{"formula": "Ta3NbAs4O20", "sg": "Pm", "xc": "DFT (PBE)", "cell volume per atom [Å³ per atom]": 16.3}
{"formula": "orthorhombic ordered Cd₀.₅Hg₀.₅Te", "sg": "Pmc2₁", "xc": "SevenNet-0 (machine-learned potential)", "cell volume per atom [Å³ per atom]": 36.7}
{"formula": "orthorhombic ordered Cd₀.₂₅Hg₀.₇₅Se₀.₅Te₀.₅", "sg": "Cmm2", "xc": "DFT-LDA", "cell volume per atom [Å³ per atom]": 30.8}
{"formula": "rhombohedral O6 Sc1 Y3", "sg": "R3", "xc": "SevenNet-l3i5+D3(BJ) (machine-learned potential)", "cell volume per atom [Å³ per atom]": 13.8}
{"formula": "marcasite-type osmium diphosphide", "xc": "revTPSS", "cell volume per atom [Å³ per atom]": 14.6, "experiment": "volume 14.45 Å³/atom (120 K, diffraction)"}
{"formula": "Zr3C2", "sg": "R-3c", "xc": "DFT (PBEsol)", "cell volume per atom [Å³ per atom]": 15.1}
{"formula": "MnP-type nickel monosilicide", "xc": "r2SCAN meta-GGA", "cell volume per atom [Å³ per atom]": 11.9, "experiment": "volume 12.15 Å³/atom (diffraction)"}
{"formula": "K2ICl", "sg": "P4/mmm", "xc": "DFT (PBEsol)", "cell volume per atom [Å³ per atom]": 37.7}
{"formula": "hexagonal Bi3 S6 Sb1 Y8", "sg": "P6̄m2", "xc": "PET-OMat-S (machine-learned potential)", "cell volume per atom [Å³ per atom]": 28.4}
{"formula": "trigonal titanium disulfide (TiS₂)", "sg": "P3̄m1", "xc": "PBE+D3(BJ)", "cell volume per atom [Å³ per atom]": 17.9, "experiment": "volume 18.96 Å³/atom (diffraction)"}
{"formula": "tetragonal silver(I,III) oxide (AgO)", "sg": "P4₂/mmc", "xc": "DFT (PBEsol)", "cell volume per atom [Å³ per atom]": 14.3, "experiment": "AgO (C2/c): volume 13.33 Å³/atom (diffraction)"}
{"formula": "hexagonal Mo1 S1 Te1", "sg": "P6₃mc", "xc": "PET-OMat-S+D3(BJ) (machine-learned potential)", "cell volume per atom [Å³ per atom]": 20.3}
{"formula": "BaSrHf2O6", "sg": "Cmmm", "xc": "vdW-DF-cx", "cell volume per atom [Å³ per atom]": 14.2}
{"formula": "chalcopyrite copper indium sulfide", "sg": "I4̄2d", "xc": "PET-OMat-S (machine-learned potential)", "cell volume per atom [Å³ per atom]": 21.7, "experiment": "volume 21.22 Å³/atom (diffraction)"}
{"formula": "hexagonal Hg2 Pr1", "sg": "P6/mmm", "xc": "PET-OMat-S (machine-learned potential)", "remark": "not the ground state; doubtful: it relaxed to a cell whose proportions differ from the given one's by over 8%", "cell volume per atom [Å³ per atom]": 26.4}
{"formula": "Cd2In3AlO8", "sg": "R-3m", "xc": "MACE-MPA-0 (machine-learned potential)", "cell volume per atom [Å³ per atom]": 13.5}
{"formula": "cubic As1 Ba3 N1", "sg": "Pm3̄m", "xc": "WC", "cell volume per atom [Å³ per atom]": 30.9}
{"formula": "LiZnP", "sg": "F-43m", "xc": "DFT-LDA", "cell volume per atom [Å³ per atom]": 14.6, "experiment": "volume 16.08 Å³/atom (diffraction)"}
{"formula": "orthorhombic ordered Mg₀.₅Zn₀.₅O", "sg": "Cmmm", "xc": "PBE+D3", "cell volume per atom [Å³ per atom]": 12.7}
{"formula": "CuAu-ordered In₀.₅Ga₀.₅Sb", "sg": "P4̄m2", "xc": "r2SCAN+D4", "cell volume per atom [Å³ per atom]": 31.6}
{"formula": "magnesium metagermanate ilmenite", "xc": "DFT (PBE)", "cell volume per atom [Å³ per atom]": 10.3, "experiment": "volume 9.67 Å³/atom (diffraction)"}
{"formula": "monoclinic Al6 As5 P1", "sg": "Cm", "xc": "DFT (PBE)", "cell volume per atom [Å³ per atom]": 23.0}
{"formula": "RuRh2Al3", "sg": "P-3m1", "xc": "DFT (PBE)", "cell volume per atom [Å³ per atom]": 13.5}
{"formula": "L10 NiCu", "sg": "P4/mmm", "xc": "DFT (PBE)", "cell volume per atom [Å³ per atom]": 11.3}
{"formula": "hexagonal Ge3 La3 Sc1", "sg": "P6̄m2", "xc": "PET-OMAD-S (machine-learned potential)", "remark": "doubtful: it relaxed to a cell whose proportions differ from the given one's by over 8%", "cell volume per atom [Å³ per atom]": 27.0}
{"formula": "monoclinic hafnia (HfO₂)", "sg": "C2/m", "xc": "r2SCAN meta-GGA", "cell volume per atom [Å³ per atom]": 14.3, "experiment": "HfO2 (P21/c): volume 11.53 Å³/atom (diffraction)"}
{"formula": "orthorhombic ordered In₀.₆Al₀.₄Sb", "sg": "Imm2", "xc": "PET-OMat-S (machine-learned potential)", "cell volume per atom [Å³ per atom]": 33.8}
{"formula": "monoclinic ordered Zn₀.₈₇₅Cd₀.₁₂₅S₀.₅Se₀.₃₇₅Te₀.₁₂₅", "sg": "Pm", "xc": "PET-OMAD-S (machine-learned potential)", "cell volume per atom [Å³ per atom]": 22.1}
{"formula": "monoclinic As1 C2 Mn2 Na6 O14 P1", "sg": "Pm", "xc": "PET-OMat-S (machine-learned potential)", "cell volume per atom [Å³ per atom]": 12.8}
{"formula": "trigonal C1 Mo1 W1", "sg": "P3m1", "xc": "DFT (PBEsol)", "cell volume per atom [Å³ per atom]": 12.3}
{"formula": "MnFeTi4O8", "sg": "F-43m", "xc": "DFT (PBEsol)", "cell volume per atom [Å³ per atom]": 10.7}
{"formula": "Ge3Si3N8", "sg": "Pm", "xc": "vdW-DF-C09", "cell volume per atom [Å³ per atom]": 11.6}